How well do first-principles methods describe Sm8CrTe13Cl (Cmc21)?

### Volume
| source | value | notes |
|---|---|---|
| measured | 29.10 Å³/atom | 153 K, diffraction |
| r2SCAN+rVV10 | 29.43 Å³/atom | calculated |